| crystal | symmetry | system | functional | remark | result | expt. |
|---|---|---|---|---|---|---|
| CaF2-type FeSi₂ | - | +2.4% biaxial strain in the (001) plane | PBEsol | without LO-TO splitting | maximum zone-center phonon frequency (no LO-TO splitting) 341 cm^-1 | - |
| ScSbO₄ | P2₁/c | - | LDA | - | harmonic mean of the directional hole effective masses 1.765 m0 | - |
| SnReS₄ | R3m | - | rVV10 | - | atomic volume 20.8 Å^3/atom | - |
| MgHfPtZn | F-43m | - | SevenNet-l3i5 (machine-learned potential) | - | lowest zone-centre optic mode frequency (negative when imaginary) 49.72 cm^-1 | - |
| HfNbC | R3m | - | SOGGA | - | electronic density of states near the Fermi level (within about 0.2 eV) 0.630 states/eV per atom; mean Fermi velocity ⟨v_F⟩ 3.975 10⁵ m/s; polarization-averaged intraband plasma energy 4.625 eV; Drude ħω_p (ab-plane component) 4.345 eV; Drude ħω_p (c-axis component) 5.139 eV; product of resistivity and electron mean free path, averaged over directions 10.63 10⁻¹⁶ Ω m² | - |
| 3R-TaS₂ | R3m | +2% biaxial strain in the (0001) plane | HSEsol | - | computed band-gap energy 0.00 eV | - |
| K₄HClBr₂ | P2/m | +2.25% biaxial strain in the (001) plane | PET-MAD-S 1.6 (machine-learned potential) | - | E_strained − E_unstrained 2.451 meV/atom; avg. in-plane stress (+ = tension) 0.509 GPa | - |
| γ′-GaSe | - | - | rev-vdW-DF2 | - | atomic volume 25.0 Å^3/atom | GaSe (P63/mmc): volume = 24.24 Å³/atom (diffraction) |
| ordered AlI₀.₅Br₀.₅ | C2/m | - | r2SCAN+D3(BJ) | - | E_f -0.57 eV atom⁻¹ | - |
| CsKLi₂ZrSe₄ | P2 | - | r2SCAN+SOC | - | E_f -1.52 eV atom⁻¹ | - |
| GeS₂ | Fdd2 | +3% shear strain between [001] and [010] | PBE0 | - | computed band-gap energy 4.32 eV | unstrained GeS2 (phase not stated): band gap = 3.4 eV |
| beta-Be₃N₂ | - | +2.4% biaxial strain in the (0001) plane | HSE06 | without LO-TO splitting | maximum zone-center phonon frequency (no LO-TO splitting) 1152 cm^-1 | - |
| scheelite-type BaMoO4 | I41/a | - | PBEsol | - | lowest zone-centre optic mode frequency (negative when imaginary) 74.81 cm^-1; mean high-frequency relative permittivity 3.667; direction-averaged n(0) 1.915; double refraction (n_e − n_o) -0.005 | - |
| RuAu | P4/nmm | on the lattice of NiAu | AM05 | - | electronic density of states near the Fermi level (within about 0.2 eV) 0.903 states/eV per atom; mean Fermi velocity ⟨v_F⟩ 3.725 10⁵ m/s | - |
| ordered Zr₀.₅Hf₀.₅Ru | P4/mmm | - | HSE06 | - | E_f -0.95 eV atom⁻¹ | - |
| Al2In3Ga3N8 | P3m1 | - | r2SCAN | - | atomic volume 12.7 Å^3/atom | - |
| MnFePt | Imm2 | on the lattice of MnFeNi | SevenNet-0 (machine-learned potential) | without LO-TO splitting | maximum zone-center phonon frequency (no LO-TO splitting) 366 cm^-1 | - |
| InAl₃P₃As | Pm | on the lattice of GaAl3P3As | HSE06 | - | computed E_g (direct) 2.310 eV | - |
| Sr₅CaAg₄Hg₂ | C2/m | on the lattice of Sr5CaAg4Zn2 | LDA | - | electronic density of states near the Fermi level (within about 0.4 eV) 0.671 states/eV per atom | - |
| Au₂AgAl | P4/mmm | - | HISS | - | electronic density of states near the Fermi level (within about 0.2 eV) 0.217 states/eV per atom | - |
| Ru₂IrSi₃ | P4/mmm | - | MACE-MPA-0 (machine-learned potential) | - | E_f -0.54 eV atom⁻¹ | - |
| CsK₂F₃ | P-3m1 | - | PET-MAD-S 1.6+D3(BJ) (machine-learned potential) | - | E_f -2.97 eV atom⁻¹ | - |
| Sn2S2SeTe | P3m1 | +1% uniaxial strain along [1-100], other dimensions held | r2SCAN+D3(BJ) | without LO-TO splitting | maximum zone-center phonon frequency (no LO-TO splitting) 312 cm^-1 | - |
| NaAlSiSe4 | I-4 | on the lattice of AgAlSiSe4 | PBEsol | without LO-TO splitting | maximum zone-center phonon frequency (no LO-TO splitting) 435 cm^-1 | - |
| Rb₂LaScS₄ | P-3m1 | - | PET-MAD-S 1.6 (machine-learned potential) | - | single-crystal elastic constant C44 25.39 GPa; polycrystalline Poisson's ratio ν (Hill average) 0.248; polycrystalline longitudinal sound velocity 4.657 km/s; transverse sound velocity v_t of the polycrystalline aggregate 2.694 km/s; elastic Debye temperature θ_D 294.9 K | - |
| C15 NbCr2 | Fd-3m | - | LDA | - | E_f -0.01 eV atom⁻¹ | formation enthalpy = -20.9 kJ/mol |
| SrYZn₂Si₂ | P-3m1 | - | optB88-vdW | - | atomic volume 21.9 Å^3/atom | - |
| Ti4InSiN2 | P-6m2 | - | PBEsol | - | bulk elastic modulus 170 GPa | - |
| BeTi | Pm-3m | - | PET-OMAD-S (machine-learned potential) | - | polycrystalline longitudinal sound velocity 7.667 km/s; transverse sound velocity v_t of the polycrystalline aggregate 4.382 km/s; elastic Debye temperature θ_D 628.4 K | - |
| ordered Sr₀.₅Ca₀.₅S₂ | P2/c | - | SCAN+rVV10 | - | computed band-gap energy 1.96 eV | - |
| Cd₂Zn₂Se₃Te | R3m | - | mTASK | - | harmonic mean of the directional hole effective masses 0.337 m0 | - |
| CaVO2H | P4/mmm | - | PBEsol | not the ground state; doubtful | electronic density of states near the Fermi level (within about 0.2 eV) 0.395 states/eV per atom; Hill shear modulus 92.53 GPa; E_Hill 233.0 GPa; single-crystal elastic constant C11 399.1 GPa; single-crystal elastic constant C12 144.4 GPa; single-crystal elastic constant C13 47.42 GPa | - |